DFT results

formula & symmetry & functional & cell volume per atom [Å3/atom] & expt. \\
\hline
Sb2AsS2 & C2/m & optB86b-vdW & 24.2 & volume 24.04 Å³/atom (diffraction) \\